We ran SCAN0 on strontium nickelate (P63mc) ((11-20) plane strained biaxially by -0.75%) and found that its computed lowest direct bandgap is 4.260 eV.
We ran MACE-MPA-0 (machine-learned potential) on Nb4CoPt3Al4 (Pm) (remark: without LO-TO splitting) and found that its highest Γ-point phonon frequency is 388 1/cm.
We ran PBEsol+DMFT on Fe2NiZnC (P4/mmm) (on the lattice of Fe2NiZnN) and found that its computed bandgap energy is 0.00 eV.
Experimentally, SnSe (Pnma) has a formation enthalpy of -21.7 kcal/mol, or -0.471 eV/atom (298 K, hot-zone calorimetry). We ran rev-vdW-DF2 on rock-salt stannous selenide (relaxed from the rocksalt structure) and found that its formation enthalpy is -0.48 eV atom⁻¹.
We ran GLLB-SC on YAuOS (Cmme) (+2% biaxial strain in (001), no Poisson relaxation) and found that its computed bandgap energy is 1.95 eV.
We ran LDA on scandium orthotantalate (Cmmm) and found that its computed bandgap energy is 2.52 eV.
We ran SevenNet-0 (machine-learned potential) on MgBeHg4Se6 (P3m1) and found that its cell volume per atom is 27.8 A^3/atom.
When InGaB2As4 (P1) ((001) plane strained biaxially by +0.75%) is calculated with HSE06, the computed lowest direct bandgap is 0.860 eV.
We ran PBEsol on Sc2CoIn8 (P4/mmm) and found that its electronic density of states near the Fermi level (within about 0.4 eV) is 0.444 states/eV per atom, its VRH shear modulus G is 32.76 GPa, its E_VRH is 85.67 GPa, its single-crystal elastic constant C11 is 128.0 GPa, its single-crystal elastic constant C12 is 46.66 GPa and its single-crystal elastic constant C13 is 48.57 GPa.
We ran WC on In4Al2N3As3 (P3m1) (remark: doubtful: it includes the strain energy of another functional's geometry) and found that its formation enthalpy is -0.09 eV atom⁻¹.
In experiments on PbTiO3 (P4mm), the volume is 12.67 Å³/atom (158 K, diffraction). When macedonite (lead(II) titanate) is calculated with PBEsol (remark: doubtful: it relaxed to a cell whose proportions differ from the given one's by over 8%), the cell volume per atom is 12.7 A^3/atom.
We ran PBEsol on W3Co2Al3 (P-62m) (+2.4% biaxial strain in (11-20), no Poisson relaxation) and found that its electronic density of states near the Fermi level (within about 0.2 eV) is 0.717 states/eV per atom, its strain energy per atom is 23.77 meV atom⁻¹ and its mean in-plane normal stress in the tension-positive convention is 10.64 GPa.
When NbRu2Ag (P4/mmm) is calculated with LAK, the electronic density of states near the Fermi level (within about 0.2 eV) is 0.828 states/eV per atom and the average Fermi velocity is 3.838 10⁵ m/s.
When NiCoSi (P4/nmm) (same cell size and shape as RuCoSi) is calculated with r²SCAN, the magnetic moment is 0.29 μ_B/atom.
We ran LDA on Sn2TiSe5Te (P3m1) and found that its electronic density of states near the Fermi level (within about 0.2 eV) is 0.272 states/eV per atom.
We ran LAK on CsZnH3 (Pm-3m) and found that its electronic density of states near the Fermi level (within about 0.2 eV) is 0.062 states/eV per atom.